Na2OsRuF12 (C2) by mBEEF → magnetic moment per atom 0.38 μB per atom
ordered Sc₂Si₀.₅Ge₀.₅O₅ (#119), [110]–[001] shear strain: +3% by HSE06 → mean nearest-neighbor separation 1.840 angstrom, shortest Si–neighbor distance in the first coordination shell 1.640 angstrom, longest Si–neighbour distance in the first coordination sphere 1.645 angstrom
TaW₃Se₇Te (#156) by r2SCAN+D3(BJ) → cell parameter a 3.358 angstrom, c-axis lattice parameter 26.37 angstrom, mass density 9.110 g/cm^3, mean nearest-neighbor separation 2.561 angstrom
Mn₃Si (trimanganese silicide) (#223), P = 4 GPa by r²SCAN (remark: doubtful) → mean atomic volume 11.1 Å3/atom [measured: Mn3Si (Fm-3m) at ambient pressure: volume = 11.67 Å³/atom (diffraction)]
CoPt₂Ni₆ (#12) by SevenNet-0 (machine-learned potential) → formation energy -0.02 eV atom⁻¹
Co4FePtNi12 (P-1), +2% uniaxial strain along [100] by PBEsol → longest Ni–neighbour distance in the first coordination sphere 2.556 angstrom, average transverse strain -0.542 %
Ca4Cd2As2BiSb (Cm) by r²SCAN → conduction-band effective mass 0.13 m_e
PdV₂S₆ (#12) by rev-vdW-DF2 → formation energy -0.76 eV atom⁻¹